First-principles data

[r2SCANh] Bi2CaTe4 [R-3m, No. 166]: magnetic moment per atom = 0.00 μ_B/atom
[r²SCAN] Ti2MgN3 [Immm, No. 71]: formation energy per atom = -1.70 eV per atom
[r2SCAN+U] AuCo2CuO4 [P-6m2, No. 187]: compression modulus = 208 GPa
[DD-RSH-CAM with spin-orbit coupling] WBa2O5 [P4mm, No. 99]: calculated minimum direct energy gap less the fundamental gap with the dielectric-dependent range-separated hybrid DD-RSH-CAM = 0.14 eV
[r2SCAN+rVV10] RbPbAt3 [R3c], (0001) surface: surface energy γ = 0.22 J m-2
[r²SCAN] BiSnPt2CaLi3 [P-4m2, No. 115]: width of the photon-energy interval showing hyperbolic behaviour = 0.00 eV, C*_ab = 9, lightness in CIE L*a*b* colour space = 60, a* = 2, b* = -8, plasma energy (minimum over polarisation directions) = 3.75 eV
[r²SCAN] Ag3Ge [Pmmn, No. 59]: transport spin polarisation P_t (negative for minority spin) = 0.00 %, minimum plasma energy ħω_p over all directions = 5.76 eV, maximum directional plasma frequency ω_p,max = 6.37 eV, resistivity–MFP product = 13.3 10⁻¹⁶ Ω m², ρ × λ (best axis) = 12.4 10⁻¹⁶ Ω m², ρλ along the worst axis = 14.2 10⁻¹⁶ Ω m²
[r²SCAN] Be3N [P-3m1, No. 164]: magnetic moment per atom = 0.00 μ_B/atom
[r²SCAN] HoAlB4 [P6/mmm]: formation energy per atom = -0.35 eV per atom
[ensemble Monte Carlo (on r2SCAN's valleys corrected by HSE06)] CuSi2BS6 [I-42d, No. 122], bands: hse06, direction: fastest, kelvin: 300, field: 20, length: 50: MC-simulated electron mobility μ_n along the applied field = 360 cm²/Vs
[r²SCAN] Al7O23P5 [P1, No. 1] (remark: without LO-TO splitting): top zone-centre optical mode = 1280 cm^-1
[AFQMC on the volume (with the RPA's size correction)] Cd2SeS [P-4m2]: AFQMC atomic volume = 26.54 Å³ per atom, ΔV/V (AFQMC − DFT) = -1.9 %, B_AFQMC = 60 GPa
[r²SCAN] Ga [Cmmm]: magnetic moment per atom = 0.00 μ_B/atom
[r2SCAN+rVV10] Cu2Se3 [Fdd2, No. 43]: ratio of the second-largest to the largest principal plasma energy = 0.68, solar absorptance α_s (flat surface) = 55 %, luminous transmittance in daylight (10 nm film) = 32 %, Q_LSP (−ε′/ε″) at 633 nm = 0.00, reflectance at 633 nm = 45 %, 633 nm reflectivity contrast between light polarizations = 25 points
[r²SCAN] CaSrO2 [P4/mmm, No. 123]: lattice thermal conductivity along the most conductive direction at 300 K (BTE, r2SCAN) = 7.06 W/(m·K)
[HSE] tetragonal double perovskite GaSr2SbO6: calculated E_gap = 3.32 eV; vs experiment: band gap = 3.83 eV (B-site ordered tetragonal double perovskite, powder, 300 K, diffuse reflectance)